Computed values

helvite (Be3Mn4Si3O12S); BLYP; elastic modulus C33: 157 GPa; elastic modulus C44: 54.1 GPa; elastic modulus C66: 54.1 GPa
Ba2CuTeO6 [#12]; RPBE (remark: it relaxed far from the starting structure; in its own antiferromagnetic order); net magnetization: 0.0 μB/atom
xenotime yttrium phosphate [#141]; BLYP; theoretical band gap: 5.8 eV; vs experiment: optical gap = 8.55 eV (powder, 7 K, exciton peak in VUV luminescence excitation spectrum)
Ti2AlC MAX phase; revPBE+D3; bulk modulus: 155 GPa; vs experiment: bulk modulus = 144 GPa (MAX phase)